| crystal | space group | system | functional | remark | result | experiment |
|---|---|---|---|---|---|---|
| trigonal InAg | No. 164 | (0001) in-plane biaxial strain of +2% | r²SCAN | - | lattice constant a 3.268 Å; lattice parameter c 9.325 Å; D_calc 8.575 g/cm³; average distance from each atom to its closest neighbor 2.895 Å; d_min(Ag–first shell) 2.836 Å; maximum distance from Ag to its first-shell neighbors 3.268 Å | - |
| NaCdAsO4 | Pnma | - | SevenNet-0 (machine-learned potential) | - | volume 14.4 Å³ per atom | volume = 13.66 Å³/atom (293 K, diffraction) |
| chalcopyrite InAgSe2 | - | under an applied pressure of 1.5 GPa | GGA-PBEsol | - | volume 26.6 Å³ per atom | InAgSe2 (I-42d) at ambient pressure: volume = 27.27 Å³/atom (diffraction) |
| monoclinic ZrHfO4 | No. 7 | under an applied pressure of 1.5 GPa | r²SCAN | doubtful | mh* (harmonic average over directions) 2.529 m_0 | - |
| tetragonal In2Ru3Mn3C2 | No. 99 | - | RPBE | - | mean density of states in a window of roughly ±0.2 eV centred on EF 0.591 states/eV per atom; degree of spin polarisation around EF -25.70 %; largest single-site spin moment (m_max) 2.639 Bohr magnetons | - |
| WRh3 | P63/mmc | - | TPSS | - | mean density of states in a window of roughly ±0.2 eV centred on EF 0.770 states/eV per atom | - |
| tetragonal TiNbPb2O6 | No. 123 | - | GGA-PBE | - | D_calc 8.262 g/cm³; average distance from each atom to its closest neighbor 2.156 Å; lattice constant a 4.031 Å; lattice parameter c 8.056 Å; mean distance d_avg of the 6 nearest atoms from the Nb site 2.020 Å | - |
| In8N7As | Cm | +2% biaxial strain in the (100) plane | GGA-PBE | - | volume 17.9 Å³ per atom | - |
| tetragonal ZnInCdNi | No. 99 | at the lattice parameters of PtCdInZn | GGA-PBEsol | - | average distance from each atom to its closest neighbor 2.751 Å; mean distance d_avg of the 10 nearest atoms from the Ni site 2.844 Å | - |
| monoclinic Hf2Si2SO7 | No. 8 | - | SCAN | - | electron effective mass m* 1.60 m_0 | - |
| rhombohedral HfYC2 | No. 166 | - | LDA | - | DOS at EF 0.472 states/eV per atom; avg. Fermi velocity vF 6.058 10⁵ m/s | - |
| hexagonal HgO | No. 186 | - | PW91 | - | volume 18.5 Å³ per atom | HgO (Imm2): volume = 16.13 Å³/atom (diffraction) |
| trigonal GaInO2 | No. 156 | - | GGA-PBE | - | volume 17.7 Å³ per atom | - |
| hexagonal WN | No. 194 | - | MACE-MPA-0 (machine-learned potential) | - | incompressibility 514 GPa | WN (P-6m2): bulk modulus = 342 GPa (powder, hydrostatic volume compression) |
| rhombohedral AlB5N6 | No. 155 | +1.6% [11-20] uniaxial strain | GFN1-xTB (tight binding) | doubtful: it relaxed to a cell whose proportions differ from the given one's by over 8% | electron effective mass m* 1.24 m_0 | - |
| orthorhombic NiRuCo2 | No. 65 | - | MACE-MPA-0 (machine-learned potential) | - | formation energy per atom 0.15 eV atom⁻¹ | - |
| orthorhombic Zn5NiMn4 | No. 65 | - | PET-OMat-S (machine-learned potential) | - | minimum optical phonon frequency ω_min at the Γ point (imaginary modes negative) -41.61 cm-1 | - |
| monoclinic Sn5Si6 | No. 15 | - | TPSS | - | volume 21.7 Å³ per atom | - |
| KLiHI | P4mm | - | PBE+D3(BJ) | - | theoretical energy gap 4.00 eV | - |
| tetragonal SnTiBa2O6 | No. 123 | ε_biax = -2.4% in the (100) plane, all other strains zero | GGA-PBE | - | average distance from each atom to its closest neighbor 2.145 Å; d_min(Ti–first shell) 1.921 Å; maximum distance from Ti to its first-shell neighbors 2.053 Å | - |
| Au | - | (001) in-plane biaxial strain of -0.8% | GGA-PBEsol | - | D_calc 19.30 g/cm³; average distance from each atom to its closest neighbor 2.862 Å; d_min(Au–first shell) 2.862 Å; maximum distance from Au to its first-shell neighbors 2.894 Å; (001) out-of-plane strain 1.371 % | unstrained Au (Fm-3m): density = 19.32 g/cm³ (cast) |
| trigonal PbCa2Br6 | No. 164 | - | LAK | - | electron effective mass m* 0.75 m_0 | - |
| W2AlN | P63/mmc | - | PET-OMat-S (machine-learned potential) | - | incompressibility 242 GPa | - |
| orthorhombic SbNbO4 | No. 65 | - | GW (G₀W₀@PBEsol) | - | theoretical smallest valence-to-conduction band gap at the same k-point 0.862 eV | SbNbO4 (Pna21): band gap = 3.1 eV (powder, diffuse reflectance) |